[HSEsol] Al2TeSe [R3m]: theoretical band gap = 1.4 eV
[PBEsol] K4HgPAs [R3m, no. 160], Ge on the As site, 1 out of 4: net spin moment of the cell = 1 μB, largest spin moment on one atom = 0.122 μB
[PBEsol] In3GaO6 [R3], neutral Ga-on-In antisite (site 1 of 3), 40-atom cell: mean outward shift of the defect site's first shell of neighbours = -0.118 Å, largest shift of a host atom = 0.160 Å
[rev-vdW-DF2] GeBiSbTe4 [R3m], sheet, 1 layer (remark: doubtful): ionization energy = 5.4 eV
[LDA] TiGeSi [Fdd2]: density of states within about 0.2 eV of the Fermi level = 0.367 states/eV per atom
[rev-vdW-DF2] Ge2SbAsTe5 [P3m1, no. 156]: lattice constant a = 4.212 Å, lattice constant c = 16.90 Å
[PBE] TaPO5 [P4/nmm]: elastic constant C44 = 47.30 GPa, Poisson's ratio (Hill average) = 0.266, longitudinal speed of sound in a polycrystal = 6.071 km/s, transverse speed of sound in a polycrystal = 3.426 km/s, elastic Debye temperature = 491.6 K
[revPBE] BaAl2Si2 [Pnma, no. 62], (010) surface, 8.5 Å thick film: ionization energy = 3.3 eV
[LDA] EuS [Fm-3m], (001) surface, 11.4 Å film (remark: doubtful: it includes the strain energy of another functional's geometry): surface energy = 0.7 J/m2
[PBE] α-Ta5Si3 [I4/mcm, no. 140]: lattice constant a = 6.560 Å, lattice constant c = 11.94 Å; vs lab value: a = 6.503, c = 11.849 Å (tetragonal, second form)
[HSE06] zinc-blende HgTe, (110) surface, 13.8 Å thick film: theoretical band gap = 0.9 eV; vs lab value: bulk HgTe (zincblende, F-43m): band gap = 0.0 eV (298 K, zero-gap, direct)
[optB88-vdW] NiSi, thin film exposing the (001) face, approximately 11 Å thick, with Pd on the outermost Ni sites: work function = 4.9 eV
[PBE] A-type La2O3, P on the O site (4-fold site), 1 out of 18: substitution energy = 7.2 eV
[LDA] Al2NP [P3m1, no. 156], (11-20) surface, 8.6 Å thick film: electron affinity = 4.2 eV
[PET-MAD-S 1.6 (machine-learned potential)] PbSnSb2 [R3m, no. 160]: volume = 32 Å³/atom
[HSE06] Mg4ZnO5, thin film exposing the (100) face, thickness ≈ 9 Å, indexed as {211} in the underlying cubic cell: ionization energy = 5.2 eV
[r²SCAN+rVV10] ZrTiSnSe6 [Cm], sheet, 2 layers (remark: doubtful): electron affinity = 5.6 eV
[PBEsol] MgZn2O3 [Imm2, no. 44]: volume = 12 Å³/atom
[rev-vdW-DF2] GeBi4Te7 [P-3m1]: lattice constant a = 4.389 Å, lattice constant c = 23.99 Å; vs lab value: a = 4.353, c = 23.939 Å (300 K, powder XRD)
[MACE-MPA-0 (machine-learned potential)] AlIn3NSb3 [R3m, no. 160], Si on the N site, biaxially strained by +1.2% in the ordered crystal's own (0001) plane, 1 out of 4: substitution energy = 0.6 eV
[PBE+D3(BJ)] In2SeS [P3m1, no. 156], nanosheet, N = 2 layers (remark: doubtful): ionization energy = 5.7 eV
[r²SCAN+D3(BJ)] Sn2S3Se [Cm, no. 8], nanosheet, 1-layer (remark: doubtful): ionization energy = 6.6 eV
[PBE] α-Ti [P63/mmc, no. 194], (0001) surface, 15.8 Å thick film: density of states within about 0.2 eV of the Fermi level = 1.308 states/eV per atom
[r2SCAN] SiSn [I-4m2, no. 119], B on the Si site (next to 4 Si), with 6.67% boron: lattice constant a = 4.145 Å, lattice constant c = 18.27 Å, mean distance from the doped site to its 4 nearest neighbours = 2.135 Å, change in volume per atom = -2.841 %